{"compound": "CaGe₄O₉", "space_group": "C2, #5", "method": "PBEsol ΔSCF, scaled to measurement", "estimated E_abs (Ce³⁺, lowest 4f→5d) [eV]": 3.57}
{"compound": "LaY₃O₆", "space_group": "R3, #146", "method": "r2SCAN+U ΔSCF, scaled to measurement", "estimated E_abs (Ce³⁺, lowest 4f→5d) [eV]": 3.23}
{"compound": "Ba3CaBe4(CN2)2N4", "space_group": "P4/nbm", "system": "site: Ba1", "method": "PBEsol ΔSCF, scaled to measurement", "estimated E_abs (Ce³⁺, lowest 4f→5d) [eV]": 2.64}
{"compound": "SrY₃Si₈CN₁₃", "space_group": "P3, #143", "method": "r2SCAN+U ΔSCF, scaled to measurement", "estimated E_abs (Ce³⁺, lowest 4f→5d) [eV]": 2.22}
{"compound": "Sr₃AlO₄F", "space_group": "I4/mcm, #140", "method": "PBEsol ΔSCF, scaled to measurement", "estimated E_abs (Ce³⁺, lowest 4f→5d) [eV]": 3.30}
{"compound": "Cs₄Na₂La₂H₃F₉", "space_group": "Pm3̄m, #221", "method": "r2SCAN+U ΔSCF, scaled to measurement", "estimated E_abs (Ce³⁺, lowest 4f→5d) [eV]": 2.18}
{"compound": "CaAl₂S₄", "space_group": "I422, #97", "method": "r2SCAN+U ΔSCF, scaled to measurement", "estimated E_abs (Ce³⁺, lowest 4f→5d) [eV]": 3.22}
{"compound": "La₃Si₆N₁₁", "space_group": "P4bm, #100", "method": "r2SCAN+U ΔSCF, scaled to measurement", "estimated E_abs (Ce³⁺, lowest 4f→5d) [eV]": 2.75}
{"compound": "Gd₃TiO₅N", "space_group": "Cmc2₁, #36", "method": "r2SCAN+U ΔSCF, scaled to measurement", "estimated E_abs (Ce³⁺, lowest 4f→5d) [eV]": 2.45}
{"compound": "GdAlO₃", "space_group": "P6₃/mmc, #194", "method": "PBEsol ΔSCF, scaled to measurement", "estimated E_abs (Ce³⁺, lowest 4f→5d) [eV]": 3.03}
{"compound": "KGdI₄", "space_group": "P2/m, #10", "method": "PBEsol ΔSCF, scaled to measurement", "estimated E_abs (Ce³⁺, lowest 4f→5d) [eV]": 3.15}
{"compound": "Li₂Ba₂Mg₂Al₂GeSiN₈", "space_group": "P4̄, #81", "method": "r2SCAN+U ΔSCF, scaled to measurement", "estimated E_abs (Ce³⁺, lowest 4f→5d) [eV]": 1.77}
{"compound": "SrCaSiO₄", "space_group": "P2₁/c, #14", "method": "PBEsol ΔSCF, scaled to measurement", "estimated E_abs (Ce³⁺, lowest 4f→5d) [eV]": 3.95}
{"compound": "YMgPO₂N₂", "space_group": "Pnma, #62", "method": "PBEsol ΔSCF, scaled to measurement", "estimated E_abs (Ce³⁺, lowest 4f→5d) [eV]": 2.92}
{"compound": "La₂BeAl₂O₇", "space_group": "P4̄2₁m, #113", "method": "r2SCAN+U ΔSCF, scaled to measurement", "estimated E_abs (Ce³⁺, lowest 4f→5d) [eV]": 3.43}
{"compound": "Sr2LaAlO5", "space_group": "Fmmm", "method": "PBEsol ΔSCF, scaled to measurement", "estimated E_abs (Ce³⁺, lowest 4f→5d) [eV]": 2.65}